1. O3PbSr [C2/m, No. 12]: MACE-MPA-0+D3(BJ) (machine-learned potential) E_form -1.92 eV/atom; vs measured: O3PbSr (Pnma): formation enthalpy -949.4 kJ/mol, or -1.968 eV/atom (powder, 298.15 K, isoperibol solution calorimetry in 6M HCl)
2. Ac3H3Li2NaSb3 [R3, No. 146]: r2SCAN meta-GGA E_form -0.99 eV/atom
3. AuBa2P [R3m, No. 160]: DFT (PBEsol) E_form -0.80 eV/atom
4. OSZn2 [Pm, No. 6]: DFT (PBEsol) E_form -1.08 eV/atom
5. C4NbSiZr2 [P3m1, No. 156]: r2SCAN meta-GGA E_form -0.17 eV/atom
6. AuGaNi2 [Fm-3m, No. 225]: BEEF-vdW E_form -0.15 eV/atom
7. Hf2N6Ti3Zr [P-3m1, No. 164]: r2SCAN meta-GGA E_form -1.89 eV/atom
8. CuGa2Pt [I-4m2, No. 119]: DFT (PBEsol) E_form -0.35 eV/atom
9. AuGaZr [F-43m, No. 216]: MS2 E_form -0.62 eV/atom
10. Sr6SiGeO2 [Imm2]: r2SCAN+D3(BJ) (remark: doubtful: it includes the strain energy of another functional's geometry) E_form -1.58 eV/atom
11. AlNaSi [P-6m2, No. 187]: WC E_form 0.03 eV/atom
12. Pb2HgSe2Te [P-3m1]: DFT (PBEsol) E_form -0.31 eV/atom
13. Al3Ni4W [I4/mmm, No. 139]: HSE06 hybrid DFT E_form -0.40 eV/atom
14. YCuS2 [P3m1]: SCAN (remark: doubtful: it includes the strain energy of another functional's geometry) E_form -1.61 eV/atom
15. Mg2NSnY [P4/mmm, No. 123]: DFT-LDA (remark: doubtful: it includes the strain energy of another functional's geometry) E_form -0.90 eV/atom
16. Cd3Zn2Se3STe [Cm]: optB88-vdW (remark: doubtful: it includes the strain energy of another functional's geometry) E_form -0.61 eV/atom